When CrLiRb2I6 in P-3m1, no. 164 ((0001)-plane biaxial strain: -1.5%) is calculated with MS0, the largest spin moment on one atom is 3.002 μB. We ran SevenNet-0 (machine-learned potential) on Tl2CaSe2O8 in R-3m, no. 166 (remark: doubtful: the cell is unstable against strain in DFT) and found that its bulk modulus is 14 GPa. When Ba3O in Cmme, no. 67 is calculated with HSE, the theoretical band gap is 0.00 eV. When Mn2HfBa3O9 in P-3m1, no. 164 (+3% shear deformation between [0001] and [11-20]) is calculated with GGA-PBEsol (remark: doubtful), the hole mass (harmonic mean over directions) is 2.524 m_e. When fcc argon is calculated with MGGAC, the theoretical smallest direct gap is 10.63 eV. In the lab, Ar (Fm-3m) shows a band gap of 14.2 eV (fcc). When DyCd3 in I4/mmm, no. 139 is calculated with GGA-PBEsol, the magnetic moment is 0.00 μB per atom. We ran PET-MAD-S 1.6 (machine-learned potential) on Al8NiCoRh6 in I4/mmm, no. 139 ((001)-plane biaxial strain: +3%) and found that its energy relative to the unstrained cell is 23.00 meV/atom and its mean in-plane stress, positive in tension is 9.222 GPa. We ran r²SCAN+D3(BJ) on Hg2Cs2Br2I3Cl in Pm, no. 6 and found that its theoretical band gap is 2.49 eV. When Pb2Zn2S3Te in R3m is calculated with HSE, the theoretical band gap is 0.52 eV. We ran SevenNet-l3i5+D3(BJ) (machine-learned potential) on C2H3AuClN in P21/m, no. 11 (pressurized to 2 GPa) and found that its volume is 12.2 Å³ per atom. When 4BS (Pb5SO8) ((001)-plane biaxial strain: -2%) is calculated with PET-OMAD-S (machine-learned potential), the energy relative to the unstrained cell is 2.590 meV/atom and the mean in-plane stress, positive in tension is -1.237 GPa. We ran HSE on LiCoBa2N in P4/mmm, no. 123 (remark: without LO-TO splitting) and found that its highest zone-center phonon is 720 cm⁻¹. We ran TASK on VBaCl6 in R-3, no. 148 (uud state) and found that its magnetic moment is 0.04 μB per atom. When Si7C in Pm, no. 6 (pressurized to 2.5 GPa) is calculated with GFN1-xTB (tight binding), the density of states within about 0.2 eV of the Fermi level is 0.060 states/eV per atom. We ran r²SCAN+SOC on tungsten pentoxide (W2O5) in C2/c, no. 15 ((001)-plane biaxial strain: -1%) and found that its density of states within about 0.4 eV of the Fermi level is 0.344 states/eV per atom. When indium monosulfide (InS) in P-3m1, no. 164 is calculated with r²SCAN+D3(BJ), the theoretical smallest direct gap is 1.149 eV. In experiments on InS (Pnnm), the smallest direct gap is 2.45 eV (single crystal, 290 K, electroreflectance). We ran r²SCAN on Ni8Zn5HgGe2 in Cmmm and found that its density of states within about 0.4 eV of the Fermi level is 0.477 states/eV per atom. When Au3PSe4 in I-42m is calculated with DFT-LDA, the volume is 23.5 Å³ per atom. We ran r²SCAN on HfSnS3Se in Cm (-2.4% uniaxial strain along [010]) and found that its density of states within about 0.2 eV of the Fermi level is 0.080 states/eV per atom. We ran SevenNet-0+D3(BJ) (machine-learned potential) on Ba2Zn2PAsO in Cm (remark: without LO-TO splitting) and found that its highest zone-center phonon is 262 cm⁻¹. We ran rMS-RPBEl on VTaS2Se2 in R3m, no. 160 and found that its theoretical band gap is 0.00 eV. We ran EAM (force field) on Ti3Fe2Pd in P4/mmm and found that its elastic constant C44 is 89.67 GPa, its Poisson's ratio (Hill average) is 0.370, its longitudinal speed of sound in a polycrystal is 5.297 km/s, its transverse speed of sound in a polycrystal is 2.403 km/s and its elastic Debye temperature is 327.6 K. When Al4Pt2Mo in R-3m, no. 166 is calculated with r²SCAN, the elastic constant C33 is 274.1 GPa, the elastic constant C44 is 71.53 GPa, the Poisson's ratio (Hill average) is 0.309, the longitudinal speed of sound in a polycrystal is 5.469 km/s, the transverse speed of sound in a polycrystal is 2.875 km/s and the elastic Debye temperature is 383.2 K. We ran MACE-MPA-0 (machine-learned potential) on Ti2Sb in P63/mmc and found that its elastic constant C44 is 19.73 GPa, its Poisson's ratio (Hill average) is 0.354, its longitudinal speed of sound in a polycrystal is 5.229 km/s, its transverse speed of sound in a polycrystal is 2.486 km/s and its elastic Debye temperature is 317.6 K.